crystal; symmetry; case; method; remark; result; experiment
MgIn2HfO6; P-3m1, no. 164; (11-20)-oriented surface, 3.5 Å slab; r²SCAN; -; "mean nearest-neighbor separation 2.027 Å; film thickness (nucleus to nucleus) 2.322 Å; minimum distance between any two atoms 2.007 Å"; -
BiSbO4; Cmmm; neutral Bi vacancy, 24-atom cell; HSE06; doubtful; "net spin magnetisation per cell 0.000 Bohr magnetons; maximum atom-resolved spin moment 0.000 Bohr magnetons"; -
Y2Pd2Pb; P4/mbm; (100) surface, 11.6 Å film; PBEsol; -; E_surf 1.3 J/m²; -
Rh; -; (110) film, about 8 Å thick; LDA; -; D(E) averaged from about 0.2 eV below to about 0.2 eV above EF 1.636 states/eV per atom; -
fluorite-type SrCl2; Fm-3m, no. 225; (111)-oriented surface, 12.0 Å slab; HSE06@PBE; -; calculated VBM–CBM gap 6.6 eV; bulk SrCl2 (Fm-3m): band gap 7.5 eV (Cl K and L2)
TiSe2; -; point defect Se(Ti)^{0} in a sheet, 36 atoms/cell; PBEsol; -; "thickness between the outermost atoms 3.140 Å; average nearest-neighbor outward relaxation at the defect site 0.038 Å; max. displacement of host atoms 0.067 Å"; -
ordered Si0.5Ge0.5; Imm2, no. 44; -; GFN1-xTB (tight binding); -; mean atomic volume 23 Å³ per atom; -
chalcopyrite ZnSnAs2; -; (110)-oriented surface, 8.3 Å slab; SCAN; -; IP 5.1 eV; -
SnGe2O6; C2/c, no. 15; (001)-oriented surface, 7.9 Å slab; HSE06@PBE; -; calculated VBM–CBM gap 2.7 eV; -
H2FeO2; -; sheet; HSE03; doubtful: the result may owe much to the strain of another method's geometry; electron affinity χ 1.2 eV; -
CaCl2; Fm-3m, no. 225; (110)-oriented surface, 9.4 Å slab; PBE; -; electron affinity χ 1.7 eV; -
Ba2YNbO6; -; (110) film, ~9 Å thick, outermost O replaced by Se; PBEsol; -; calculated VBM–CBM gap 0.0 eV; -
IrPt; P4/mmm, no. 123; -; PBE; doubtful; ΔH_mix from the Fm-3m end members Pt and Ir 111.0 meV atom⁻¹; -
CdGeN2; R3m, no. 160; (11-20)-oriented surface, 5.0 Å slab; LDA; -; IP 5.5 eV; -
B2 NiMn; Pm-3m; -; vdW-DF-cx; -; "D(E) averaged from about 0.2 eV below to about 0.2 eV above EF 0.768 states/eV per atom; average Fermi velocity 3.485 10⁵ m/s; spin polarisation near the Fermi level -64.07 %; maximum atom-resolved spin moment 3.399 Bohr magnetons"; -
IrAl; P3m1, no. 156; point defect V(Ir)^{0} (site 1 of 4), biaxially strained by -3% in the (0001) plane, supercell of 32 atoms, iridium-rich; r²SCAN; -; formation energy 1.3 eV; -
TiNiSi2; Pmmn, no. 59; -; PW91; -; D(E) averaged from about 0.2 eV below to about 0.2 eV above EF 0.342 states/eV per atom; -
HfTa2O6; P-3m1, no. 164; (10-10)-oriented surface, 12.6 Å slab; r²SCAN; doubtful: it includes the strain energy of another functional's geometry; E_surf 0.6 J/m²; -
In2GaS4; P3m1, no. 156; -; LDA; -; mean atomic volume 23 Å³ per atom; -
InGaAl4P6; C222, no. 21; point defect V(P)^{0} (next to 4 Al), 24-atom supercell, elemental reference states; PBEsol; -; formation energy 4.0 eV; -
MgCdZnO3; Cm, no. 8; -; PBEsol; -; bulk modulus K 119 GPa; -
fluorite-type AuGa2; -; -; r²SCAN; doubtful; D(E) averaged from about 0.4 eV below to about 0.4 eV above EF 0.273 states/eV per atom; -
Mn3Fe3Co2; P-4m2, no. 115; -; MACE-MPA-0 (machine-learned potential); -; bulk modulus K 136 GPa; -
body-centered cubic Li; -; point defect Ag(Li), 1 of 54 replaced; LDA; -; D(E) averaged from about 0.4 eV below to about 0.4 eV above EF 0.490 states/eV per atom; -
TiAl3; -; (100) film, ~10 Å thick, outermost Al replaced by Ga; PBE; -; work function 4.3 eV; -
ordered Mg0.5Cd0.5S; P3m1, no. 156; (11-20)-oriented surface, 8.2 Å slab; PBE; -; electron affinity χ 3.9 eV; -
Pd3P2S8; P-3m1; sheet, 3 layers; PBE+D3(BJ); -; hole effective mass (harmonic mean over directions) 1.202 m₀; -
ordered Si1.5Ge1.5N4; C2, no. 5; -; PET-OMat-S+D3(BJ) (machine-learned potential); -; "VRH shear modulus G 126.9 GPa; Young's modulus (Voigt–Reuss–Hill average) 320.1 GPa; ω_max(Γ) of the simulation cell 914.7 1/cm; mixing energy relative to Ge3N4 and Si3N4 in the I-43d structure 1.499 meV atom⁻¹"; -
C16 Zr2Fe; -; (101)-oriented surface, 8.3 Å slab; r²SCAN; -; "mean nearest-neighbor separation 2.521 Å; film thickness (nucleus to nucleus) 6.870 Å; minimum distance between any two atoms 2.460 Å"; -
ordered Hf0.75Zr0.25Al3; Amm2, no. 38; -; r²SCAN; -; formation energy -0.5 eV atom⁻¹; -
In2CO; R3m, no. 160; point defect N(O), 1 of 7 replaced; PBE+D4; -; D(E) averaged from about 0.4 eV below to about 0.4 eV above EF 0.181 states/eV per atom; -
Hf2SSe2Te; Pm, no. 6; sheet, 1-layer-thick film; LDA; -; IP 5.2 eV; -